DFT results

Within SG4, orthorhombic LaTaO₄ (under biaxial strain of -1.5% in the (100) plane) is found to have a volume per atom of 13 Å^3/atom. Experiment gives unstrained LaTaO4 (Cmc21) a volume of 13.63 Å³/atom (diffraction).
Within DFT (PBEsol), W₂N (space group P6₃/mmc) is found to have a ρ0λ along c of 7.286 10⁻¹⁶ Ω m².
Within PBEsol+DMFT, ordered Ba₀.₅Sr₀.₅FeC₃ (space group Fm3̄m) (in the unit cell of BaSrFe₂O₆) is found to have a largest persistent d-electron local moment in the paramagnet of 0.286 μB, a highest instantaneous on-site magnetic moment of the d electrons of 1.657 μB and a quasiparticle mass enhancement 1/Z of 1.104.
Within PET-OMAD-S (machine-learned potential), ordered Ta₀.₂₅Nb₀.₇₅P (space group Cm) is found to have a bulk elastic modulus of 183 GPa.
Ta₄Cu₃ (space group P6/mmm) was studied in DFT-LDA, where its DOS within ~0.4 eV of EF equals 0.785 states/eV per atom.
Within r2SCAN meta-GGA, AgRhPbS₄ (space group Imma) is found to have an electron effective mass m* of 0.56 mₑ.
Within PET-MAD-S 1.6 (machine-learned potential), ZnMoN₂ (space group P6₃mc) (under biaxial strain of +2% in the (101̄0) plane) is found to have an elastic strain energy of 14.46 meV/atom and an average in-plane stress (tensile positive) of 10.88 GPa.
Cd3HgBi4As4 (space group P3m1) was studied in HSE06 hybrid DFT, where its formation enthalpy equals 0.1 eV/atom.
CoB (space group Pnma) (under biaxial strain of +3% in the (010) plane) was studied in HSEsol, where its elastic strain energy equals 22.81 meV/atom and its average in-plane stress (tensile positive) equals 16.02 GPa.
zinc blende BeSe (under biaxial strain of +1.5% in the (001) plane) was studied in r2SCAN-L, where its volume per atom equals 18 Å^3/atom.
Within r2SCAN meta-GGA, Zr₄AgAu₃Zn₄ (space group Imm2) is found to have a DOS within ~0.4 eV of EF of 0.573 states/eV per atom, a highest phonon frequency at q = 0 for the cell used in the calculation of 224.8 1/cm and a ZrAgZn–ZrAuZn mixing energy (P6̄m2 endmembers as reference) of -1.629 meV/atom.
MoNi5 (space group Cmmm) (at 2 GPa) was studied in PET-OMAD-S (machine-learned potential) (remark: without LO-TO splitting), where its highest phonon wavenumber at q = 0 (without LO–TO splitting) equals 279 1/cm.
LaPd (space group Cmcm) was studied in AM05, where its calculated E_gap equals 0.0 eV.
Ag₃O₂ (space group R3̄m) was studied in SevenNet-l3i5 (machine-learned potential), where its volume per atom equals 18 Å^3/atom.
Within DFT-LDA, WC-type ZrS (under biaxial strain of +2% in the (101̄0) plane) is found to have a volume per atom of 17 Å^3/atom. As measured, unstrained ZrS (P4/nmm) has a volume of 19.88 Å³/atom (diffraction).
TaAg2In (space group P4mm) (on the lattice of ZrAg2In) was studied in DFT (PBEsol), where its phonon-induced electrical resistivity parallel to the basal plane at 300 K equals 26.64 μΩ-cm, its e-ph resistivity at 300 K (I ∥ c) equals 29.66 μΩ-cm, its electron-phonon coupling parameter equals 0.492 and its mean free path of electrons at 300 K equals 5.629 nm.